First-principles data

WMoSe2Te2 in P3m1, +2% biaxial strain in the (0001) plane, other dimensions held; rev-vdW-DF2; calculated band gap 0.43 eV
lead zirconium tin oxide Pb2ZrSnO6 in I4mm, +1% biaxial strain in the (001) plane; HSE03; calculated band gap 3.43 eV
zirconium rhodium aluminum arsenide Zr2Rh4AlAs in R-3m, on the lattice of Zr2Rh4AlSb; TPSS; calculated band gap 0.00 eV
Ru-Al compound RuAl3 in Cmmm, on the lattice of AgAl3; DFT (PBE); calculated band gap 0.00 eV
Cs2SnBr3I3 in Fmm2, +1.5% biaxial strain in the (001) plane; HSE06 hybrid DFT; calculated band gap 1.42 eV; vs measured: unstrained Cs2SnBr3I3 (cubic, Fm-3m): band gap 1.43 eV
Cu2SeBr2 in Pmmm, at 2 GPa; PBEsol+D3(BJ); calculated band gap 0.00 eV
BiSb3Te6 in R3m; HSE06 hybrid DFT; calculated band gap 0.20 eV; vs measured: BiSb3Te6 (alloy, R-3m): band gap 0.17 eV (FTIR absorption edge)
cadmium zinc oxide CdZnO2 in P3m1, -2.25% biaxial strain in the (0001) plane; DFT-LDA; calculated band gap 0.00 eV
FeS in R-3m, on the lattice of MnS; DFT (PBEsol); calculated band gap 0.00 eV; vs measured: unstrained FeS (hexagonal troilite, P-62c): band gap 0.04 eV
SnSiO4 in I-4m2; r2SCAN meta-GGA; calculated band gap 2.66 eV
β-tin(IV) nitride; DFT (PBEsol) (remark: doubtful: the gap is so narrow that the bands may be crossed or inverted); calculated band gap 0.11 eV; vs measured: Sn3N4 (Fd-3m): band gap 1.6 eV (powder, soft X-ray absorption and emission spectroscopy)
InAlP2 in P3m1, -0.5% biaxial strain in the (0001) plane; GW (G0W0 from PBE); calculated band gap 1.96 eV; vs measured: In0.5Al0.5P (zincblende random alloy, F-43m): smallest direct gap 2.6 eV (film, low-temperature optical absorption)
W2Mo2Se7Te in Pm; HSE06@PBE; calculated band gap 1.31 eV
rutile-type nickel difluoride; r2SCANh; calculated band gap 5.01 eV; vs measured: band gap 9.0 eV
In3NP2 in P3m1; LAK; calculated band gap 0.00 eV
nickel zinc oxide NiZnO2 in P1; HSE06 hybrid DFT; calculated band gap 2.33 eV